Calculated properties

GaAlN2 (space group P3m1), -2.25% uniaxial deformation along [11-20], cell otherwise fixed by LDA => energy relative to the unstrained cell 6.806 meV/atom, uniaxial stress, positive in tension -9.006 GPa
Pb2CGe (space group P3m1), at 4 GPa by rev-vdW-DF2 => volume 22.5 Å³ per atom
CuAl (space group P3m1) by PBEsol => density 5.562 g/cm³, mean distance to the nearest neighbour 2.535 Å, lattice constant a 2.746 Å, lattice constant c 8.279 Å, mean distance from the Cu site to its 12 nearest neighbours 2.640 Å [experiment: CuAl (body-centered orthorhombic): density 5.13 g/cm³]
defect chalcopyrite mercury thiogallate (space group I-4) by PBE => volume 23.9 Å³ per atom [experiment: volume 22.21 Å³/atom (diffraction)]
CdI2, sheet, +2.25% biaxial strain in its plane by PBE (remark: without LO-TO splitting) => highest zone-center phonon frequency 130 cm⁻¹
V2Se3S, free-standing 2D crystal by PBE => work function 5.05 eV
LN (space group P4mm), +2.25% [001]/[110] shear strain by PBEsol => energy relative to the unstrained cell 0.735 meV/atom, shear stress 0.852 GPa
Al2TaNbO8 (space group Cm), -3% biaxial strain parallel to (001) by PBE => lattice constant a 15.69 Å, lattice constant b 3.505 Å, lattice constant c 5.251 Å, density 5.241 g/cm³, mean distance to the nearest neighbour 1.832 Å, shortest distance from Al to its first shell of neighbours 1.780 Å
W2SSe3 (space group P3m1) by vdW-DF-C09 => calculated smallest direct gap 1.353 eV
WNbO4 (space group Pmmm), on the lattice of WIrO4 by PBE (remark: doubtful: the average over energy may be far from the value at the Fermi level itself, and can even change the other way) => density of states within about 0.4 eV of the Fermi level 0.627 states/eV per atom
NbOSe (space group Cmmm) by PBEsol => formation energy -1.56 eV per atom
In4GaAsSb4 (space group R-3m), at 0.5 GPa by PBEsol => density of states within about 0.2 eV of the Fermi level 0.578 states/eV per atom
In2Ga2As3Bi (space group P3m1) by PBE => formation energy -0.14 eV per atom
CsInHf2O6 (space group P4/mmm), at 9 GPa by MACE-MPA-0 (machine-learned potential) => lowest optical phonon at the zone centre (negative if imaginary) -126.0 cm⁻¹
Hg3SSeTe (space group P3m1) by r2SCAN => shear modulus (Hill average) 12.58 GPa, Young's modulus (Hill average) 34.68 GPa, elastic constant C11 69.15 GPa, elastic constant C12 38.26 GPa, elastic constant C13 33.97 GPa, elastic constant C33 76.71 GPa
half-Heusler YNiBi (space group F-43m) by PBEsol => bulk modulus 91 GPa
InGaAsSb (space group Pmm2), -1.2% biaxial strain in the (001) plane by PBE => lowest optical phonon at the zone centre (negative if imaginary) 47.46 cm⁻¹
Ir2Ni2SiGe3 (space group Pm), at 12 GPa by PBEsol => volume 13.2 Å³ per atom
SnBiGaSe4, free-standing 2D crystal by HSE03 => calculated band gap 0.61 eV
Sn3Ge4Si3 (space group Cm) by r2SCAN => shortest distance from Sn to its first shell of neighbours 2.566 Å, longest distance from Sn to its first shell of neighbours 2.781 Å
FePO3 (space group R3m) by AM05 => calculated band gap 0.93 eV
GeSi7C8 (space group P3m1) by LDA => lowest optical phonon at the zone centre (negative if imaginary) 97.62 cm⁻¹, mean electronic relative permittivity 7.125, long-wavelength refractive index (mean over directions) 2.669, birefringence (extraordinary less ordinary index) 0.043
Ti4Si3Ge (space group P2/m), +0.5% biaxial strain parallel to (001) by PET-OMat-S (machine-learned potential) => energy relative to the unstrained cell 0.385 meV/atom, mean in-plane stress, positive in tension 0.778 GPa
Hf3VAlSi3 (space group Pm) by PBEsol => density of states within about 0.2 eV of the Fermi level 0.333 states/eV per atom